DFT results

## CoIr2Nb [Amm2]
HSE06 hybrid DFT results
volume per atom: 13.8 A^3/atom

## Pb4N2Se [Cmcm]
PET-OMat-S (machine-learned potential) results
volume per atom: 23.3 A^3/atom

## Ni2MnRhSe8 [C2/m], pressurized to 1 GPa
r2SCAN+rVV10 results
remark: not the ground state
volume per atom: 18.8 A^3/atom

## hexagonal LiO, starting from the P63/mmc structure
SevenNet-l3i5 (machine-learned potential) results
volume per atom: 8.4 A^3/atom
expt.: volume 8.47 Å³/atom (diffraction)

## C4H2N2S4 [P2_1/c], pressurized to 4.5 GPa
r2SCAN+rVV10 results
volume per atom: 11.7 A^3/atom

## ordered TiIn0.5Al0.5 [P4/mmm]
HSE06 hybrid DFT results
volume per atom: 17.4 A^3/atom

## SnIn2Ag5 [I4/mmm]
DFT (PBEsol) results
volume per atom: 19.1 A^3/atom

## BiTi2Ta2Sb [I4mm]
PET-MAD-S 1.6 (machine-learned potential) results
volume per atom: 20.8 A^3/atom